Calculated properties

SnSi2O6 (space group C2), +1.2% biaxial strain in the (100) plane by HSE06@PBE => computed VBM–CBM gap 5.22 eV
TiAl$_{2}$ (space group I4/mmm, No. 139) by WC => volume per atom 15.9 A^3/atom [experimental value: TiAl2 (Cmmm): volume 16.09 Å³/atom (diffraction)]
LaNbO4 (space group P-4m2) by DFT-PBEsol (remark: doubtful) => average electron effective mass 0.62 m_e
CdHgZnS$_{3}$ (space group Imm2, No. 44), sheared by +4.5% between the [001] and [100] axes by Stillinger-Weber (force field) => strain energy E$_{s}$ 4.473 meV per atom, τ$_{shear}$ 1.438 GPa
NbSSe, isolated sheet, isotropic in-plane strain of +3% by DFT-PBEsol (remark: without LO-TO splitting) => ω$_{max}$(Γ) 348 cm⁻¹
Cs$_{2}$Ni$_{2}$Cl$_{3}$I$_{3}$ (space group Cm, No. 8), uniaxial [001] strain of -1% by DFT-PBE => unit-cell edge length a 13.70 Å, unit-cell edge length b 8.040 Å, unit cell dimension c 6.349 Å, volumetric mass density 4.144 g/cm^3, average nearest-neighbor distance 2.775 Å, shortest bond length from I to its first coordination sphere 2.750 Å
HfSnS$_{4}$ (space group P3m1, No. 156), (0001) in-plane biaxial strain of -2% by PBE+D3(BJ) => unit-cell edge length a 3.562 Å, unit cell dimension c 11.80 Å, volumetric mass density 5.450 g/cm^3, average nearest-neighbor distance 2.542 Å, shortest bond length from Hf to its first coordination sphere 2.532 Å, longest Hf bond length in the first coordination shell 2.534 Å
SrCaSn$_{2}$O$_{6}$ (space group Fm$\bar{3}$m, No. 225), at a pressure of 2.5 GPa by PBE+D3 => volume per atom 13.5 A^3/atom
RuSi2 (space group Fm-3m), on the lattice of CoSi2 by PET-OMAD-S (machine-learned potential) => incompressibility 376 GPa
HfPdTe$_{4}$ (space group P$\bar{3}$m1, No. 164) by rev-vdW-DF2 => volume per atom 27.6 A^3/atom
Cr2OTeI2 (space group Pmm2) by hybrid DFT (HSE06) => net magnetization 1.03 μB per atom
RbKAs$_{2}$F$_{12}$ (space group P$\bar{1}$, No. 2), (001) in-plane biaxial strain of +1.6% by MACE-MPA-0 (machine-learned potential) => volume per atom 17.0 A^3/atom
HfZrNi2Sn2 (space group R3m), -2% uniaxial strain along [0001] by DFT-PBE => directional harmonic mean hole mass ⟨1/m$_{h}$*⟩⁻¹ 0.576 m_e, strain energy E$_{s}$ 4.275 meV per atom, applied uniaxial stress (σ > 0 for tension) -3.712 GPa
Ru$_{2}$NiAl$_{3}$ (space group P$\bar{3}$m1, No. 164) by DFT-PBE => volume per atom 13.0 A^3/atom
In$_{2}$Sb$_{2}$Se$_{3}$Te$_{3}$ (space group Imm2, No. 44), uniaxial [001] strain of -3% by DFT-PBEsol => density of states N(E) averaged over approximately E$_{F}$ ± 0.2 eV 0.386 states/eV per atom, strain energy E$_{s}$ 3.055 meV per atom, applied uniaxial stress (σ > 0 for tension) -1.187 GPa
TaSiC$_{2}$ (space group Pm, No. 6) by DFT (r2SCAN) => formation enthalpy -0.03 eV atom⁻¹
KTiH$_{3}$ (space group Pm$\bar{3}$m, No. 221), in the unit cell of KVH$_{3}$ by DFT (r2SCAN) => net magnetization 0.00 μB per atom
Ga$_{6}$NP$_{5}$ (space group C222, No. 21) by DFT-PBE => volume per atom 19.1 A^3/atom
ScInN$_{2}$ (space group P4/mmm, No. 123), uniaxial [001] strain of +1.5% by GW (G₀W₀@LDA) => computed E$_{g}$ (direct) 1.676 eV
CeTi$_{2}$Sn$_{2}$Sb (space group P4mm, No. 99) by DFT-PBEsol (remark: doubtful: it includes the strain energy of another functional's geometry) => formation enthalpy -0.24 eV atom⁻¹
Ta2V3CN4 (space group Amm2) by DFT-PBEsol => volumetric mass density 10.26 g/cm^3, average nearest-neighbor distance 2.112 Å, unit-cell edge length a 2.734 Å, unit-cell edge length b 2.833 Å, unit cell dimension c 24.36 Å, ⟨d⟩ from the V site to its 6 NNs 2.101 Å
Pb$_{2}$HfTiO$_{6}$ (space group R3m, No. 160) by PBE+U => average electron effective mass 0.30 m_e
La2YAlO6 (space group C2/m) by DFT-PBEsol => computed VBM–CBM gap 3.87 eV
In4Se3S (space group P3m1) by PET-OMAD-S+D3(BJ) (machine-learned potential) (remark: without LO-TO splitting) => ω$_{max}$(Γ) 270 cm⁻¹